Q: What does WC give for Ga₃SbN₄ (space group P4̄3m, no. 215)?
A: The computed band gap is 0.00 eV.

Q: What does LAK give for the Mg-Ag-Au-Zn compound Mg₅AgAuZn₅ (space group Pm, no. 6) (under biaxial strain of -1% in the (010) plane) (remark: doubtful: the average over energy may be far from the value at the Fermi level itself, and can even change the other way)?
A: The density of states within about 0.4 eV of the Fermi level is 0.294 states/eV per atom.

Q: What does revPBE give for B-phase VO₂?
A: The net magnetic moment is 0.33 μB per atom.

Task: estimate the vdW-DF-cx result for Na3As-type Na₃Sb (+2% axial strain in the [11̄00] direction) (remark: without LO-TO splitting).
Answer: highest zone-center phonon frequency 199 cm⁻¹

Task: estimate the PBE result for Cr3SnN (space group R-3m).
Answer: volume 12.4 Å³ per atom

Task: estimate the optB88-vdW result for monoclinic NbTe₂ (space group C2/m, no. 12) (under biaxial strain of +0.8% in the (001) plane).
Answer: density of states within about 0.2 eV of the Fermi level 0.472 states/eV per atom, energy relative to the unstrained cell 1.000 meV/atom and mean in-plane stress, positive in tension 0.654 GPa

Q: What does LDA give for 2H-WS₂ (space group P6₃/mmc, no. 194)?
A: The volume is 17.2 Å³ per atom.
When it is measured, the volume is 17.68 Å³/atom (diffraction).

Task: estimate the PBE+D4 result for In₃Au₅O₄ (indium gold oxide) (space group C2/m, no. 12).
Answer: formation energy -0.15 eV per atom